Computed values

Task: estimate the SCAN result for BaCaAsI (space group Pmm2).
Answer: volume 48 Å³/atom

Task: estimate the r2SCAN+rVV10 result for SnSiTe (space group P4/nmm) (+1.6% biaxial strain in the (001) plane).
Answer: strain normal to the (001) plane -1.444 %

Task: estimate the PBEsol result for wurtzite SiC.
Answer: energy relative to the P3m1 structure 2.95 meV/atom

Task: estimate the PBE+D3 result for ordered Ga0.5Al0.5As0.5Sb0.5 (space group Pmm2) (-0.75% [100] uniaxial strain).
Answer: calculated band gap 0.3 eV

Q: What does PBEsol give for BaH2Cu3V2O10 (space group C2/m) (+1% biaxial strain in the (010) plane)?
A: The calculated band gap is 0.0 eV.

Q: What does HSE06 give for Ga8P3NAs4 (space group R3m) (biaxially strained by +0.75% in the (0001) plane)?
A: The calculated band gap is 0.0 eV.

Q: What does PBE give for the potassium titanium sulfide KTiS2 (space group R-3m)?
A: The density of states within about 0.2 eV of the Fermi level is 0.443 states/eV per atom, the mean Fermi velocity is 1.939 10⁵ m/s, the spin polarisation near the Fermi level is 60.73 % and the largest spin moment on one atom is 0.769 μB.

Task: estimate the SCAN result for CoZnOS (space group P3m1).
Answer: calculated band gap 0.3 eV

Task: estimate the PBEsol result for cubic perovskite BaRuO3.
Answer: net magnetic moment 0.2 μB/atom
As measured, it has a saturation moment per atom of 0.16 μB (3C cubic perovskite).

Task: estimate the PET-OMat-S (machine-learned potential) result for YAg3Si2 (space group P6/mmm).
Answer: formation energy -0.1 eV/atom

Task: estimate the MACE-MPA-0 (machine-learned potential) result for the barium indium niobium oxide Ba4InNbO8 (space group C2/m) (pressurized to 3 GPa).
Answer: volume 17 Å³/atom

Task: estimate the SevenNet-0 (machine-learned potential) result for GeBiSbTe4 (space group I-4m2).
Answer: lowest optical phonon at the zone centre (negative if imaginary) -81.04 cm⁻¹

Q: What does revPBE give for β-KBiS2 (using the TlBiS2 cell parameters)?
A: The lowest optical phonon at the zone centre (negative if imaginary) is 68.01 cm⁻¹.

Task: estimate the PBEsol result for ordered Zr0.5Ti0.5CoP (space group P-4m2).
Answer: hole mass (harmonic mean over directions) 1.095 m_e, shear modulus (Hill average) 98.95 GPa, Young's modulus (Hill average) 253.0 GPa, elastic constant C11 325.9 GPa and elastic constant C12 123.0 GPa

Q: What does r2SCAN give for YIn2AlN4 (space group I4/mmm) (at 2 GPa)?
A: The volume is 12 Å³/atom.

Q: What does PBEsol give for Si3C2Ge (space group I-4m2) (+1.6% uniaxial strain along [110])?
A: The lattice constant a is 3.279 Å, the lattice constant c is 14.75 Å, the density is 3.789 g/cm³, the mean distance to the nearest neighbour is 1.995 Å, the shortest distance from Ge to its first shell of neighbours is 2.318 Å and the longest distance from Ge to its first shell of neighbours is 2.318 Å.